Simulation summary

compound; space group; case; experiment; theory; result
AlB2-type ZrB2; P6/mmm, hexagonal; -; C33 436 GPa (hexagonal), C44 247.5 GPa (single crystal, 300 K); GGA-PBEsol; "elastic stiffness c33 454.7 GPa; elastic stiffness c44 265.6 GPa; free-carrier plasma energy averaged over all directions 4.417 eV; bare in-plane plasma frequency ω_p,ab 4.495 eV; bare c-axis plasma frequency ω_p,c 4.258 eV; ⟨ρλ⟩ (orientational average) 23.11 10⁻¹⁶ Ω m²"
ZrSiC2; P3m1, trigonal; -; -; GGA-PBEsol; "elastic stiffness c33 216.6 GPa; elastic stiffness c44 35.51 GPa; Voigt-Reuss-Hill Poisson ratio ν_VRH 0.354; polycrystalline longitudinal sound velocity 7.222 km/s; transverse sound velocity v_t of the polycrystalline aggregate 3.436 km/s; elastic Debye temperature θ_D 487.6 K"
SnNa; P4/mmm, tetragonal; -; -; GGA-PBEsol; "elastic stiffness c33 58.77 GPa; elastic stiffness c44 17.09 GPa; Voigt-Reuss-Hill Poisson ratio ν_VRH 0.246; polycrystalline longitudinal sound velocity 3.576 km/s; transverse sound velocity v_t of the polycrystalline aggregate 2.075 km/s; elastic Debye temperature θ_D 233.7 K"
ordered AlP0.5As0.5; P3m1, trigonal; -; -; GGA-PBEsol; "elastic stiffness c33 158.9 GPa; elastic stiffness c44 33.21 GPa; Voigt-Reuss-Hill Poisson ratio ν_VRH 0.280; empirical-model Hv 6.177 GPa; polycrystalline longitudinal sound velocity 6.605 km/s; transverse sound velocity v_t of the polycrystalline aggregate 3.653 km/s"
chalcopyrite GaCuS2; -; -; Debye temperature 356 K (single crystal); GGA-PBEsol; "elastic stiffness c33 119.4 GPa; elastic stiffness c44 52.41 GPa; Voigt-Reuss-Hill Poisson ratio ν_VRH 0.310; polycrystalline longitudinal sound velocity 5.554 km/s; transverse sound velocity v_t of the polycrystalline aggregate 2.911 km/s; elastic Debye temperature θ_D 368.0 K"
Pd2SrGe2; I4/mmm, tetragonal; -; -; GGA-PBEsol; "elastic stiffness c33 120.2 GPa; elastic stiffness c44 40.45 GPa; Voigt-Reuss-Hill Poisson ratio ν_VRH 0.326; polycrystalline longitudinal sound velocity 4.153 km/s; transverse sound velocity v_t of the polycrystalline aggregate 2.111 km/s; elastic Debye temperature θ_D 261.9 K"
TiRu3Al2; P-3m1; -; -; GGA-PBEsol; "elastic stiffness c33 389.8 GPa; elastic stiffness c44 105.8 GPa; free-carrier plasma energy averaged over all directions 4.546 eV; bare in-plane plasma frequency ω_p,ab 4.703 eV; bare c-axis plasma frequency ω_p,c 4.216 eV; ⟨ρλ⟩ (orientational average) 10.52 10⁻¹⁶ Ω m²"
ordered Mg0.5Zn0.5S0.5Se0.5; P3m1, trigonal; -; -; GGA-PBEsol; "elastic stiffness c33 111.2 GPa; elastic stiffness c44 17.06 GPa; Voigt-Reuss-Hill Poisson ratio ν_VRH 0.342; polycrystalline longitudinal sound velocity 4.883 km/s; transverse sound velocity v_t of the polycrystalline aggregate 2.395 km/s; elastic Debye temperature θ_D 283.8 K"
HfZr2AlN4; I-4m2; -; -; GGA-PBEsol; "elastic stiffness c33 578.3 GPa; elastic stiffness c44 146.7 GPa; Voigt-Reuss-Hill Poisson ratio ν_VRH 0.230; polycrystalline longitudinal sound velocity 7.692 km/s; transverse sound velocity v_t of the polycrystalline aggregate 4.555 km/s; elastic Debye temperature θ_D 674.4 K"
GeSiO4; I-4; -; -; GGA-PBEsol; "elastic stiffness c33 63.83 GPa; elastic stiffness c44 21.30 GPa; Voigt-Reuss-Hill Poisson ratio ν_VRH 0.163; polycrystalline longitudinal sound velocity 4.404 km/s; transverse sound velocity v_t of the polycrystalline aggregate 2.795 km/s; elastic Debye temperature θ_D 367.9 K"
Na2HgO2; I4/mmm; -3% biaxial strain in the (001) plane; -; GGA-PBEsol; "elastic stiffness c33 172.0 GPa; elastic stiffness c44 13.26 GPa; energy relative to the unstrained structure 8.731 meV/atom; average of the two in-plane principal stresses (tension taken as positive) -3.186 GPa; Voigt-Reuss-Hill Poisson ratio ν_VRH 0.308; polycrystalline longitudinal sound velocity 3.865 km/s"
WRu2Ta3; P4/mmm, tetragonal; -; -; r²SCAN; "elastic stiffness c33 433.5 GPa; elastic stiffness c44 97.78 GPa; free-carrier plasma energy averaged over all directions 3.878 eV; bare in-plane plasma frequency ω_p,ab 4.296 eV; bare c-axis plasma frequency ω_p,c 2.865 eV; ⟨ρλ⟩ (orientational average) 14.03 10⁻¹⁶ Ω m²"
epsilon-TiH2; I4/mmm, tetragonal; -; -; GGA-PBEsol; "elastic stiffness c33 166.9 GPa; elastic stiffness c44 17.85 GPa; Voigt-Reuss-Hill Poisson ratio ν_VRH 0.429; polycrystalline longitudinal sound velocity 6.759 km/s; transverse sound velocity v_t of the polycrystalline aggregate 2.387 km/s; elastic Debye temperature θ_D 423.0 K"
beta-cristobalite-type GeO2; I-42d; -; "GeO2 (amorphous, vitreous): Poisson's ratio 0.197 (298 K); GeO2 (rutile, P42/mnm): longitudinal speed of sound 8.56 km/s (293 K, Hill average of single-crystal elastic constants, ultrasonic pulse), transverse speed of sound 4.902 km/s (293 K, Hill average of single-crystal elastic constants, ultrasonic pulse), Debye temperature 773.3 K (293 K, from elastic constants, Hill average of single-crystal elastic constants, ultrasonic pulse)"; GGA-PBEsol; "elastic stiffness c33 46.93 GPa; elastic stiffness c44 16.71 GPa; Voigt-Reuss-Hill Poisson ratio ν_VRH 0.236; polycrystalline longitudinal sound velocity 3.700 km/s; transverse sound velocity v_t of the polycrystalline aggregate 2.175 km/s; elastic Debye temperature θ_D 284.1 K"
CdZnSSe; P3m1; on the lattice of HgZnSSe; -; LDA; "elastic stiffness c33 126.4 GPa; elastic stiffness c44 20.16 GPa; Voigt-Reuss-Hill Poisson ratio ν_VRH 0.331; polycrystalline longitudinal sound velocity 4.217 km/s; transverse sound velocity v_t of the polycrystalline aggregate 2.122 km/s; elastic Debye temperature θ_D 249.6 K"
ZnGeN2; R-3m; +0.5% biaxial strain in the (0001) plane; -; GGA-PBEsol; "elastic stiffness c33 412.3 GPa; elastic stiffness c44 52.63 GPa; energy relative to the unstrained structure 0.562 meV/atom; average of the two in-plane principal stresses (tension taken as positive) 2.610 GPa; Voigt-Reuss-Hill Poisson ratio ν_VRH 0.297; polycrystalline longitudinal sound velocity 6.856 km/s"